DFT results

compound	space group	case	theory	result	measured
Cs2Cd2O3	P21/c	-	DFT (r2SCAN)	mass per unit volume 6.17 g cm⁻³; decomposition energy ΔE_d (compound minus competing phases) 16 meV atom⁻¹; cohesive energy of the solid 2.94 eV/atom	-
MgHgTe2	I-42d	-	r²SCAN+rVV10	computed minimum direct band gap 1.26 eV	-
Tl2PbBe2F8	R-3m	-	hybrid DFT (HSE06)	computed E_gap 5.66 eV	-
CaGe3S4	Pm	-	DD-RSH-CAM with spin-orbit coupling	computed energy by which the lowest direct gap exceeds the band gap with the DD-RSH-CAM functional 0.03 eV	-
Er5NiS4	I4/m	-	DFT (r2SCAN)	B_0 90 GPa	-
Pt3TlAs	P4/nmm	-	r²SCAN+rVV10	B_0 148 GPa	-
Ca6Pd5	I4/mmm	-	DFT (r2SCAN)	magnetic moment 0.00 Bohr magnetons per atom	-
Pb2WO5	C2/m	-	DFT (r2SCAN)	V/N 17.6 Å^3/atom	-
Fe5Sn	Cmmm	(010) surface	DFT (r2SCAN)	E_surf 1.82 J m⁻²	-
C2O2N2Br2	P212121	-	hybrid DFT (HSE06)	computed E_gap 4.13 eV	-
ZrOSe	P213	face: (1 1 1), atoms: as cut	a search for surface states (r²SCAN)	computed combined extension of occupied and unoccupied surface states into the gap 0.29 eV; computed extent of occupied surface states into the band gap 0.02 eV; computed extent of unoccupied surface states into the band gap 0.27 eV	-
Mg2ZnSeS2(110) slab	Cmc21	-	DFT (r2SCAN)	E_surf 0.50 J m⁻²	-
Ni5MnO4(BO3)2	Pmc21	-	r²SCAN+U	mass per unit volume 5.28 g cm⁻³; decomposition energy ΔE_d (compound minus competing phases) 3 meV atom⁻¹; N(E_F) 0.19 per eV per atom	-
ScTa2S4	Imm2	-	DFT (r2SCAN)	minimum site-exchange energy of two unlike atoms 1.22 eV	-
CuAl7Ru8O32	P-1	-	DFT (r2SCAN)	B_0 230 GPa	-
Ba3SrTa2O9	P63/m	-	hybrid DFT (HSE06)	V/N 16.5 Å^3/atom	volume = 16.35 Å³/atom (diffraction)